First-principles data

| crystal | symmetry | system | functional | remark | maximum zone-center phonon frequency (no LO-TO splitting) [cm-1] | measured |
|---|---|---|---|---|---|---|
| BaAl2TiO6 | R32 | - | PBEsol | without LO-TO splitting | 788 | - |
| TiNbSn2As2 | P4mm | - | HSE06 | without LO-TO splitting | 294 | - |
| KYIn2Cl6 | R3 | - | MACE-MPA-0 (machine-learned potential) | without LO-TO splitting | 248 | - |
| ordered Mg2SI1.5Br0.5 | Cm | - | PET-OMat-S+D3(BJ) (machine-learned potential) | without LO-TO splitting | 334 | - |
| SrCdCr2O8 | I-4m2 | - | CAM-B3LYP+SOC | without LO-TO splitting | 997 | - |
| CaC2 | I4/mmm | biaxially strained by -3.6% in the (110) plane | PBEsol | without LO-TO splitting | 1902 | unstrained CaC2 (I4/mmm): highest zone-centre phonon 1858 cm⁻¹ (Raman) |
| GeHfO3 | R3m | - | LDA | without LO-TO splitting | 679 | - |
| CuGaSeTe | R3m | - | r2SCAN+D3(BJ) | without LO-TO splitting | 246 | - |
| PtNi4 | I4/mmm | - | SevenNet-l3i5 (machine-learned potential) | without LO-TO splitting | 271 | - |
| CsPO2 | P3_121 | - | PBEsol | without LO-TO splitting | 1093 | - |
| TaMoPt8 | Cmmm | - | EAM (force field) | without LO-TO splitting | 183 | - |
| MnFePdNi9 | P4mm | - | PET-OMat-S (machine-learned potential) | without LO-TO splitting | 280 | - |
| Eu2InBi5 | I4/mmm | - | PET-OMat-S (machine-learned potential) | not the ground state; without LO-TO splitting | 92 | - |
| ordered AlP0.2Sb0.8 | I-4 | - | PBEsol | without LO-TO splitting | 391 | - |
| ordered Mg0.6Hg0.4Se | I-4m2 | - | MACE-MPA-0 (machine-learned potential) | without LO-TO splitting | 290 | - |
| Cu2ZrS3 | P2_1/m | - | rVV10 | without LO-TO splitting | 376 | - |
| Si | C2/m | biaxially strained by +2.4% in the (010) plane | PET-MAD-S 1.6 (machine-learned potential) | without LO-TO splitting | 509 | unstrained Si (Fd-3m): highest zone-centre phonon 520 cm⁻¹ (Raman scattering) |
| CrMnAl2 | P4/mmm | - | HSE06 | doubtful; without LO-TO splitting | 284 | - |
| Au3NbTe4 | P-42m | - | MACE-MPA-0 (machine-learned potential) | without LO-TO splitting | 200 | - |
| HfW2AlC2 | P63/mmc | - | PET-OMat-S (machine-learned potential) | without LO-TO splitting | 730 | - |
| FeNi6Cu | P4/mmm | - | LDA | without LO-TO splitting | 308 | - |
| ZrW2TaSi4 | C2/m | - | PET-OMat-S (machine-learned potential) | without LO-TO splitting | 391 | - |
| Au3SbO6 | Cmmm | - | SevenNet-l3i5 (machine-learned potential) | without LO-TO splitting | 592 | - |
| AmO2 | Fm-3m | biaxially strained by +0.75% in the (001) plane | r2SCAN | without LO-TO splitting | 446 | - |